DFT results

compound & symmetry & system & theory & remark & calculated smallest direct gap [eV] & experimental value \\
\hline
ScZnInC2 & #115 & - & DFT-HSE06 & - & 1.285 & - \\
B1 KF & - & (111) biaxial strain, ε∥ = +3.6%, ε⊥ = 0 & PBE+D3(BJ) & - & 5.808 & unstrained KF (rocksalt, Fm-3m): band gap = 10.7 eV \\
K2Na2OI2 & #139 & +1.2% equibiaxial strain in (001) & optB88-vdW & - & 1.461 & - \\
LaY2LuO6 & Cm & -0.75% biaxial strain in the (100) plane & DFT-PBE & - & 3.782 & - \\
ordered Sn0.0625Si0.4375Ge0.5 & #115 & at 2 GPa & DFT-PBEsol & doubtful: the gap is so narrow that the bands may be crossed or inverted & 0.149 & - \\
ordered In0.25Ga0.25Al0.5P & #156 & +3% equibiaxial strain in (0001) & PBE0 & - & 2.247 & - \\
ZrO2 & #137 & -3.6% equibiaxial strain in (001) & DFT-HSE06 & - & 6.113 & ZrO2 (tetragonal, P42/nmc): smallest direct gap = 5.87 eV (film, nanostructure, 5 nm layers in Al2O3 nanolaminate, Al2O3 absorption subtracted, optical transmission and reflection) \\
rock-salt KCl & Fm-3m & - & DFT-r2SCAN & - & 5.843 & band gap = 8.5 eV (NaCl structure, approximate value) \\
BP & #187 & - & HSE03 & - & 1.115 & BP (F-43m): smallest direct gap = 4.25 eV (film, photo- and electroreflectance) \\
SiGe & P3m1 & - & GW (G0W0 from PBEsol) & - & 1.105 & - \\
ordered Mg0.5Cd0.5SnO3 & #146 & -1% equibiaxial strain in (0001) & HSE06@PBE & - & 3.289 & - \\
In2GaP3 & #44 & - & HSE06@PBE & - & 1.785 & - \\